Computed values

1. Ga3B2As5 (space group R3m): PBEsol (remark: without LO-TO splitting) highest zone-center phonon frequency 644 cm⁻¹
2. Mg6AlGa (space group P4/mmm): PBEsol (remark: without LO-TO splitting) highest zone-center phonon frequency 271 cm⁻¹
3. LuIn2Al (space group P4/mmm): r2SCAN (remark: without LO-TO splitting) highest zone-center phonon frequency 214 cm⁻¹
4. AgInTe2 (space group P-4m2): PBEsol (remark: without LO-TO splitting) highest zone-center phonon frequency 171 cm⁻¹ [experiment: AgInTe2 (I-42d): highest zone-centre phonon = 168 cm⁻¹ (far-infrared reflectivity)]
5. SrRu2GeAs (space group I4mm), +3% biaxial (001) strain at constant perpendicular cell length: PBEsol (remark: without LO-TO splitting) highest zone-center phonon frequency 258 cm⁻¹
6. Cd2I3Cl3 (space group C2), +1% (001) biaxial strain: PBEsol (remark: without LO-TO splitting) highest zone-center phonon frequency 260 cm⁻¹
7. HgZn2SeTe2 (space group Imm2), +0.5% uniaxial strain along [010]: HISS (remark: without LO-TO splitting) highest zone-center phonon frequency 201 cm⁻¹
8. Hg4SeTe3 (space group I-42m): Stillinger-Weber (force field) (remark: without LO-TO splitting) highest zone-center phonon frequency 200 cm⁻¹
9. hexagonal diamond Si, +1.5% (10-10) biaxial strain: r2SCAN (remark: without LO-TO splitting) highest zone-center phonon frequency 506 cm⁻¹ [experiment: unstrained Si (4-layer polytype, P63/mmc): highest zone-centre phonon = 516 cm⁻¹ (powder, Raman at room temperature)]
10. ScCu2YO4 (space group P-3m1): PET-OMat-S (machine-learned potential) (remark: without LO-TO splitting) highest zone-center phonon frequency 712 cm⁻¹
11. NiAs-type PtSn (space group P63/mmc): r2SCAN (remark: without LO-TO splitting) highest zone-center phonon frequency 187 cm⁻¹
12. AgMgCuSe2 (space group P2/c): r2SCAN (remark: without LO-TO splitting) highest zone-center phonon frequency 328 cm⁻¹
13. Pb5C4Ge (space group I-4m2): PBEsol (remark: without LO-TO splitting) highest zone-center phonon frequency 509 cm⁻¹
14. AgCdBi (space group C2/m), lattice fixed to that of AgZnBi: r2SCAN (remark: without LO-TO splitting) highest zone-center phonon frequency 183 cm⁻¹
15. Nb4VCrC2N4 (space group Cm), +3% biaxial (100) strain at constant perpendicular cell length: PET-OMAD-S (machine-learned potential) (remark: without LO-TO splitting) highest zone-center phonon frequency 603 cm⁻¹
16. delafossite PdCoO2 (space group R-3m), +0.8% (10-10) biaxial strain: PBEsol (remark: without LO-TO splitting) highest zone-center phonon frequency 669 cm⁻¹ [experiment: unstrained PdCoO2 (delafossite, R-3m): highest zone-centre phonon = 730 cm⁻¹ (single crystal)]